DFT results

## tetragonal RhPd<sub>3</sub> (100) in I4/mmm, film thickness 5.8 Å
HSE06 hybrid DFT results
theoretical band gap: 0.0 eV

## ZnSb2 in P21/c, (001) surface, 12.9 Å film
HSE06 hybrid DFT results
theoretical band gap: 1.1 eV

## tetragonal BaAg<sub>2</sub>BSe<sub>4</sub> (100) in I-42m, film thickness 13.6 Å
DFT (PBEsol) results
density of states within about 0.2 eV of the Fermi level: 0.385 states/eV per atom

## tetragonal MnGaGe in I4/mmm
r2SCAN meta-GGA results
lattice constant a: 4.008 Å
lattice constant c: 11.78 Å
density: 6.926 g/cm³
mean distance to the nearest neighbour: 2.530 Å
shortest distance between two atoms: 2.488 Å

## Ti4Fe3Ni in Pmmm, Zr substituting for Ti (next to 8 Fe), 1 in 16
MACE-MPA-0 (machine-learned potential) results
substitution energy: 0.7 eV

## tetragonal Ni<sub>2</sub>CuAl<sub>4</sub> in I4/mmm
r²SCAN+rVV10 results
density of states within about 0.4 eV of the Fermi level: 0.386 states/eV per atom

## antiperovskite Mn4N in Pm-3m
DFT (PBEsol) results
remark: doubtful
volume: 10 Å³ per atom
expt.: volume 11.57 Å³/atom (diffraction)

## cubic Hf<sub>3</sub>Zn<sub>3</sub>N in Fd-3m, indium-for-hafnium substitution, 1/12 substitution
HSE06 hybrid DFT results
density of states within about 0.4 eV of the Fermi level: 0.442 states/eV per atom